Calculated properties

compound; symmetry; case; method; remark; result; observed
CsCl-type PdIn; -; -; DFT (PBEsol); -; "density of states within about 0.2 eV of the Fermi level 0.347 states/eV per atom; mean Fermi velocity 10.45 10⁵ m/s"; -
AuPS4; #82; (100) surface plane, 9.8 Å film; DFT (PBEsol); doubtful: it includes the strain energy of another functional's geometry; surface energy -0.13 J/m²; -
Na2LiRh3O6; #12; (010) surface plane, 9.4 Å film; r2SCAN0; -; theoretical band gap 2.24 eV; -
β-Sn3N4; #176; (0001) surface plane, 8.7 Å film; vdW-DF; doubtful: it includes the strain energy of another functional's geometry; surface energy 1.41 J/m²; -
rock-salt HoBi; -; (001) surface plane, 6.3 Å film; PBE+U; doubtful: the cell isn't fully relaxed; "density of states within about 0.2 eV of the Fermi level 0.804 states/eV per atom; spin polarisation near the Fermi level -69.47 %; largest spin moment on one atom 3.851 μB"; -
Zr2HfTiO8; Immm; neutral O vacancy (next to 1 Hf and 2 Zr), 36-atom cell, from the pure elements; DFT (PBEsol); -; defect formation energy 6.81 eV; -
MoB4; Immm; -; DFT (PBE); -; energy of formation -0.18 eV per atom; -
PdCoO2 delafossite; -; (11-20) surface plane, 8.4 Å film; DFT (PBEsol); -; work function 4.69 eV; PdCoO2 (R-3m): work function 7.8 eV (single crystal, (0001) face, scanning tunnelling microscopy)
AuZr2; #139; (001) surface plane, 11.4 Å film; DFT-LDA; -; density of states within about 0.2 eV of the Fermi level 1.323 states/eV per atom; -
KLi3Nb4O12; R3; -; DFT (PBEsol); doubtful; hole mass (harmonic mean over directions) 2.884 m_e; -
WMo2; #63; (001) surface plane, 11.1 Å film; r2SCAN meta-GGA; -; work function 4.61 eV; -
Na4Pd3AuPb4; C222; -; r2SCAN meta-GGA; -; density of states within about 0.4 eV of the Fermi level 0.346 states/eV per atom; -
Sb2SeSI2; #31; -; r2SCAN meta-GGA; -; hole mass (harmonic mean over directions) 0.745 m_e; -
ordered Ge0.25Si0.75O2; #65; -; r2SCAN meta-GGA; -; "lattice constant a 5.971 Å; lattice constant b 6.019 Å; lattice constant c 5.454 Å"; -
NiAs-type CrSb; P63/mmc; -; MACE-MPA-0 (machine-learned potential); -; energy of formation 0.09 eV per atom; formation enthalpy -6 kJ/mol (give or take 0.028, at 298 K, by direct synthesis calorimetry)
ScHf2ZrN; Cmcm; -; DFT (PBEsol); -; energy of formation -0.82 eV per atom; -